DFT results

Bi<sub>4</sub>S<sub>3</sub>OCl<sub>4</sub> (No. 156) was studied in r2SCAN+rVV10, where its average volume per atom equals 27 Å^3/atom.
MnFe<sub>2</sub>Co<sub>3</sub> (No. 123) was studied in HISS, where its polycrystalline transverse sound velocity equals 3.985 km s⁻¹ and its Debye temperature Θ<sub>D</sub> from the average sound velocity equals 567.1 K.
Within DD-RSH-CAM, BiNbO4 (P-1) is found to have a theoretical E<sub>gap</sub> of 4.5 eV. As measured, it has a band gap of 3.36 eV (powder, diffuse reflectance).
Ta3Pb (Cmcm) was studied in hybrid DFT (HSE06), where its average volume per atom equals 19 Å^3/atom.
Within hybrid DFT (HSE06), TaNbC (P31m) is found to have a density of states N(E) averaged over approximately E<sub>F</sub> ± 0.2 eV of 0.289 states/eV per atom.
ScAu<sub>2</sub>NiB (No. 123) was studied in vdW-DF3-opt2, where its density of states N(E) averaged over approximately E<sub>F</sub> ± 0.2 eV equals 0.589 states/eV per atom.
MgTiZn<sub>2</sub> (No. 225) was studied in DFT (PBEsol), where its Debye temperature Θ<sub>D</sub> from the average sound velocity equals 414.6 K.
Within MS1, 3R-tungsten disulphide is found to have a theoretical E<sub>gap</sub> of 1.2 eV. Experiment gives it an optical gap of 2.07 eV (3R).